DFT results

With GGA-PBE, we obtain for FeNi<sub>3</sub> in I4/mmm, #139 (+0.75% axial strain in the [110] direction) a net magnetization of 1.14 Bohr magnetons per atom. As measured, unstrained FeNi3 (Pm-3m) has a saturation moment per atom of 1.183 μB (magnetic induction).

Calculations on MnNiGaO4 in Imma with r2SCAN meta-GGA yield a net magnetization of 0.86 Bohr magnetons per atom.

Calculations on VReSe4 in P-6m2 with r2SCAN+rVV10 yield a net magnetization of 0.26 Bohr magnetons per atom.

Calculations on L12 PtNi<sub>3</sub> in Pm-3m, #221 with vdW-DF2 yield a net magnetization of 0.61 Bohr magnetons per atom. In experiments on it, the saturation moment per atom is 0.415 μB (Cu3Au type, 0 K, ordered state).